Calculated properties

AgBS2 in C2/m / r2SCAN meta-GGA / E_f: -0.24 eV/atom
Cd2GeO4 in C2/m / SevenNet-l3i5+D3(BJ) (machine-learned potential) / E_f: -1.29 eV/atom
As4Rh4SSe3 in Cm / vdW-DF-cx (remark: doubtful: it includes the strain energy of another functional's geometry) / E_f: -0.56 eV/atom
BeCd3S3Te in R3m / DFT (PBEsol) / E_f: -0.59 eV/atom
Al2GaPtSr2 in P-6m2 / MACE-MPA-0 (machine-learned potential) / E_f: -0.59 eV/atom
Cd2SeTe3Zn2 in P3m1 / vdW-DF3-opt1 / E_f: -0.41 eV/atom
Pb3ZnSe3Te in R3m / HSE06 hybrid DFT / E_f: -0.50 eV/atom
Rb2Ba2AsSb in P4mm / PET-MAD-S 1.6 (machine-learned potential) / E_f: -0.95 eV/atom
Au6NbS8Ta in P-4m2 / r2SCAN meta-GGA / E_f: -0.41 eV/atom
1T-MoTe2 in P-3m1 / HSE06 hybrid DFT (remark: doubtful: it includes the strain energy of another functional's geometry) / E_f: -0.07 eV/atom [lab value: MoTe2 (P21/m): formation enthalpy -84 kJ/mol, or -0.2902 eV/atom (powder, 298.15 K, quoted from O'Hare and Hope)]
ZnSiO3 in Ibam / r2SCAN+D3(BJ) (remark: doubtful: it includes the strain energy of another functional's geometry) / E_f: -2.45 eV/atom [lab value: ZnSiO3 (phase not stated): formation enthalpy -294.6 kcal/mol (298 K)]
Ag2GeS2Te in Imm2 / DFT-LDA (remark: doubtful: it includes the strain energy of another functional's geometry) / E_f: -0.17 eV/atom
AlGaNSb in R3m / PET-OMAD-S (machine-learned potential) / E_f: -0.28 eV/atom
AuCs2F6Pb in Fm-3m / HSE06 hybrid DFT / E_f: -2.04 eV/atom
CuNiSi2Zr in I-4m2 / r2SCAN meta-GGA / E_f: -0.70 eV/atom
MgNiP in P-6m2 / DFT-LDA / E_f: -0.63 eV/atom